Calculated properties

| Compound | Symmetry | Method | V/N [A^3/atom] | observed |
|---|---|---|---|---|
| CuInHfS4 | Imma | r2SCAN+rVV10 | 20.3 | - |
| CsNO2 | P3121 | DFT (r2SCAN) | 20.1 | - |
| ZnSc3GaAl2O10 | C2/c, No. 15 | DFT (r2SCAN) | 10.7 | - |
| dicesium sulfide | R-3m, No. 166 | r2SCAN+rVV10 | 56.4 | Cs2S (Pnma): volume = 39.93 Å³/atom (diffraction) |
| Cu2SiSe3 | Imm2, No. 44 | DFT (r2SCAN) | 20.7 | - |
| aluminium monotelluride | R3m, No. 160 | HSE06+D3 | 29.3 | - |
| PbSO3F4 | P213, No. 198 | DFT (r2SCAN) | 14.9 | - |
| BaCaPd4Si4 | P4/mmm | DFT (r2SCAN) | 19.4 | - |
| YNp2 | Cmmm, No. 65 | DFT (r2SCAN) | 28.0 | - |
| Mg2Rh2Hg | Cmcm, No. 63 | DFT (r2SCAN) | 17.1 | - |
| zinc iodate | Pa-3, No. 205 | DFT (r2SCAN) | 16.9 | - |
| CuZn2AlS4 | Pmn21, No. 31 | hybrid DFT (HSE06) | 19.4 | - |
| KTl3Cr2V2Cl10F2 | P1, No. 1 | DFT (r2SCAN) | 23.9 | - |
| Ga2TiS4 | P3m1, No. 156 | hybrid DFT (HSE06) | 23.8 | - |
| Ag2RuNbO6 | C2, No. 5 | DFT (r2SCAN) | 13.5 | - |
| zinc pyroarsenate | C2/c, No. 15 | DFT (r2SCAN) | 12.4 | - |
| Zr3Al2N | P4132, No. 213 | DFT (r2SCAN) | 16.8 | - |
| Ba6Mg20In3 | R-3m, No. 166 | DFT (r2SCAN) | 29.6 | - |
| Sc4MgRu6As6 | Im-3m | DFT (r2SCAN) | 16.3 | - |
| Sr2PdO3 | Immm, No. 71 | DFT (r2SCAN) | 15.1 | volume = 15.10 Å³/atom (diffraction) |
| LiCu3AlSbO6 | C2 | DFT (r2SCAN) | 11.0 | - |
| chalcopyrite magnesium germanium diphosphide | - | DFT (r2SCAN) | 22.1 | - |
| CuHgSeBr | Pmma, No. 51 | HSE06+D3 | 24.9 | volume = 25.45 Å³/atom (diffraction) |
| LaYS4 | P21, No. 4 | rev-vdW-DF2 | 21.3 | - |